We ran DFT (r2SCAN) on ordered Sn$_{0.6}$Ge$_{0.4}$ (#147) and found that its V/N is 30 Å³ per atom.
We ran r2SCAN+U on Ir$_2$NiO$_5$ (#12) and found that its V/N is 12 Å³ per atom.
When W5Si (P4/nmm) is calculated with DFT (r2SCAN), the V/N is 15 Å³ per atom.
When TaNbOs6 (P-6m2) is calculated with DFT (r2SCAN), the V/N is 15 Å³ per atom.
When GaAuMn$_6$Nb$_4$ (#164) is calculated with DFT (r2SCAN), the V/N is 15 Å³ per atom.
When PdCa$_2$Si (#26) (no spin) is calculated with DFT (r2SCAN), the V/N is 25 Å³ per atom.
When Sn$_2$GeAs$_4$ (#7) is calculated with r2SCAN+rVV10, the V/N is 26 Å³ per atom.
We ran DFT (r2SCAN) on AlMg$_3$LaN$_4$ (#88) (no spin) and found that its V/N is 13 Å³ per atom.
When CaSi$_2$Sb (#4) is calculated with DFT (r2SCAN), the V/N is 26 Å³ per atom.
We ran DFT (r2SCAN) on HfAl$_2$N$_3$ (#166) and found that its V/N is 12 Å³ per atom.
We ran DFT (r2SCAN) on AlF (I4mm) and found that its V/N is 16 Å³ per atom.
When SnSe$_3$ (#12) is calculated with r2SCAN+rVV10, the V/N is 35 Å³ per atom.
We ran r2SCAN+U on blossite (V$_2$Cu$_2$O$_7$) and found that its V/N is 13 Å³ per atom. In the lab, V2Cu2O7 (Fdd2) shows a volume of 12.67 Å³/atom (diffraction).
When RhCrV$_4$ (#65) is calculated with DFT (r2SCAN), the V/N is 13 Å³ per atom.
When ScAg$_2$SbO$_5$ (#143) is calculated with r2SCAN+rVV10, the V/N is 13 Å³ per atom.
We ran DFT (r2SCAN) on Pt$_4$Si (#65) and found that its V/N is 15 Å³ per atom.
We ran DFT (r2SCAN) on NiV$_2$H$_6$ (#11) and found that its V/N is 7 Å³ per atom.
We ran r2SCAN+U+rVV10 on TiBiSiO$_5$ (#14) and found that its V/N is 13 Å³ per atom.
When CuCaP$_4$O$_{12}$ (#15) is calculated with DFT (r2SCAN), the V/N is 13 Å³ per atom.
When Ni2Au2Se5 (P2/m) is calculated with r2SCAN+rVV10, the V/N is 22 Å³ per atom.
We ran DFT (r2SCAN) on WZnN$_2$ (#160) and found that its V/N is 10 Å³ per atom.
We ran r2SCAN+rVV10 on PbRb$_3$O (#166) and found that its V/N is 32 Å³ per atom.
When IrSc$_2$O$_5$ (#2) is calculated with DFT (r2SCAN), the V/N is 12 Å³ per atom.
We ran DFT (r2SCAN) on InGdO$_2$ (#12) and found that its V/N is 16 Å³ per atom.